Within BLYP, rocksalt rubidium iodide [Fm-3m, No. 225] is found to have a lattice constant a of 7.660 Å. In experiments on it, a = 7.31 Å (rock salt, X-ray diffraction).
Within HSE06 hybrid DFT, CrSb2 [Pnnm] is found to have a lattice constant a of 6.194 Å, a unit-cell parameter b of 7.001 Å and a lattice constant c of 3.257 Å. When it is measured, a = 6.034, b = 6.866, c = 3.266 Å (polycrystal, X-ray diffraction, on the paper's own axes).
Within GGA-PBE, MnP-type rhodium monogermanide is found to have a lattice constant a of 5.711 Å, a unit-cell parameter b of 3.344 Å and a lattice constant c of 6.482 Å. In the lab, it shows a = 5.704, b = 3.215, c = 6.504 Å (orthorhombic MnP-type, Pnma setting, single crystal X-ray diffraction, on the paper's own axes).
Within RPBE, sodium vanadium oxide (NaV2O5) [Pmmn, No. 59] is found to have a lattice constant a of 3.626 Å, a unit-cell parameter b of 11.478 Å and a lattice constant c of 5.337 Å. When it is measured, a = 3.61, b = 11.311, c = 4.8 Å (295 K, diffraction, on the paper's own axes).